Computed values

We ran DFT (PBE) on In4HfZrSi2O14 (Cm) and found that its electron band mass is 0.43 mₑ. When O12Ta5 (C2) is calculated with DFT (PBE), the lowest optical-branch frequency at the BZ center (negative for an imaginary mode) is 53.66 cm⁻¹. We ran DFT-LDA on V (Im-3m) and found that its V/N is 13 Å3/atom. When it is measured, the volume is 13.88 Å³/atom (diffraction). When ordered Hf0.5Zr0.5N (P-6m2) (ε_biax = +3% in the (11-20) plane) is calculated with DFT (PBEsol), the computed energy band gap is 0.0 eV. When BrCu (P63mc) is calculated with SevenNet-0 (machine-learned potential), the ΔE (vs. Pa-3 phase) is -46.79 meV/atom. When RbKMg2F6 (P4/mmm) (-0.8% biaxial strain in the (001) plane) is calculated with HSE06@PBE, the computed smallest valence-to-conduction band gap at the same k-point is 9.847 eV. When Cl6InKLiRb (F-43m) is calculated with PET-OMat-S (machine-learned potential), the lowest optical-branch frequency at the BZ center (negative for an imaginary mode) is -44.25 cm⁻¹. When α-NiS (P63/mmc) (+3.6% biaxial strain in the (0001) plane) is calculated with DFT (PBE), the V/N is 14 Å3/atom. Experimentally, unstrained NiS (P63/mmc) has a volume of 13.71 Å³/atom (300 K, diffraction). We ran vdW-DF-C09 on AlBi2CoO6 (R3) (remark: doubtful: it includes the strain energy of another functional's geometry) and found that its heat of formation is -1.8 eV/atom. We ran DFT (r2SCAN) on ordered Hf0.25Zr0.25Ti0.5Si2 (Amm2) and found that its heat of formation is -0.6 eV/atom. When Ca2ZrRuO6 (C2/m) is calculated with SevenNet-0 (machine-learned potential), the heat of formation is -2.5 eV/atom. When O2Ti (Fd-3m) is calculated with rev-vdW-DF2, the V/N is 25 Å3/atom. In experiments on O2Ti (P42/mnm), the volume is 10.41 Å³/atom (diffraction). When NbO4Y (P-4m2) is calculated with DFT (r2SCAN), the computed smallest valence-to-conduction band gap at the same k-point is 2.510 eV. Experiment gives NbO4Y (C2/c) a band gap of 4.1 eV (powder, absorption edge and luminescence excitation). When defect chalcopyrite ZnGa2Se4 (I-4) (+2% biaxial strain in the (001) plane, other dimensions held) is calculated with DFT (r2SCAN), the electron band mass is 0.16 mₑ. We ran MACE-MPA-0 (machine-learned potential) on Co5IrW2 (Amm2) and found that its Hill-averaged shear modulus GH is 148.4 GPa, its Hill Young's modulus EH is 380.6 GPa, its Poisson's ratio (Hill) is 0.282, its polycrystalline P-wave velocity is 5.800 km/s, its S-wave velocity of the polycrystalline material is 3.195 km/s and its Debye characteristic temperature from elastic data is 460.5 K. We ran RPBE on AsGaMg3 (Pm-3m) and found that its density of electronic states g(E) within roughly 0.2 eV on either side of the Fermi level is 0.604 states/eV per atom, its Hill-averaged shear modulus GH is 12.51 GPa, its Hill Young's modulus EH is 33.30 GPa, its elastic stiffness constant C11 is 67.64 GPa, its elastic stiffness constant C12 is 15.51 GPa and its elastic stiffness constant C44 is 7.28 GPa.